Calculated properties

HISS run on MgCoGe (space group P4/nmm, tetragonal) finished: density of states within about 0.2 eV of the Fermi level = 0.277 states/eV per atom
MACE-MPA-0 (machine-learned potential) run on W5Ta4 (space group C2/m), on the lattice of W5Mo4 finished: lowest optical phonon at the zone centre (negative if imaginary) = 98.27 cm⁻¹
DFT-HSE06 run on chalcostibite copper antimony disulfide, biaxially strained by -0.8% in the (001) plane (remark: without LO-TO splitting) finished: top optical phonon = 352 cm-1; vs experiment: CuSbS2 (orthorhombic chalcostibite, Pnma): highest zone-centre phonon = 332 cm⁻¹ (film, Raman spectroscopy)
HISS+SOC run on AgHg2InSeS3 (space group Cm, monoclinic) finished: mean electron mass = 0.11 m_e
DFT-PBEsol run on YLuO3 (space group Pnma), +4.5% biaxial strain in the (001) plane, other dimensions held finished: calculated band gap = 3.84 eV
GW (G0W0@HSE06) run on GaAlBP3 (space group P3m1, trigonal) finished: calculated smallest direct gap = 2.245 eV
DFT-HSE06 run on CaMgAl (space group Imma) finished: calculated band gap = 0.00 eV
DFT-r2SCAN run on Si5C (space group P3m1, trigonal), biaxially strained by -1.6% in the (0001) plane (remark: without LO-TO splitting) finished: top optical phonon = 734 cm-1
DFT-PBEsol run on Mg2CdZnO4 (space group R-3m, rhombohedral) finished: long-wavelength refractive index (mean over directions) = 2.100
DFT-HSE06 run on PbHg2S3 (space group Cc) (remark: doubtful: it relaxed to a cell whose proportions differ from the given one's by over 8%) finished: calculated smallest direct gap = 2.162 eV, hole mass (harmonic mean over directions) = 1.158 m_e
DFT-r2SCAN run on ScSbS (space group P4/nmm) finished: density = 4.846 g/cm³, mean distance to the nearest neighbour = 2.696 Å, lattice constant a = 3.718 Å, lattice constant c = 9.857 Å, mean distance from the S site to its 5 nearest neighbours = 2.621 Å
DFT-HSE06 run on TaNiIr2 (space group I-4m2, tetragonal) finished: energy of formation = -0.47 eV/atom
MACE-MPA-0 (machine-learned potential) run on tristrontium aluminate (space group I4/mmm, tetragonal) finished: elastic constant C44 = 69.64 GPa, Poisson's ratio (Hill average) = 0.255, longitudinal speed of sound in a polycrystal = 6.735 km/s, transverse speed of sound in a polycrystal = 3.861 km/s, elastic Debye temperature = 539.7 K
optB88-vdW run on HfZr3CN3 (space group P3m1, trigonal) finished: energy of formation = -1.71 eV/atom
DFT (LDA) run on MgInBi (space group F-43m, cubic) finished: bulk modulus = 43 GPa
DFT-r2SCAN run on YCu3P2 (space group P-3m1, trigonal) finished: density of states within about 0.2 eV of the Fermi level = 0.064 states/eV per atom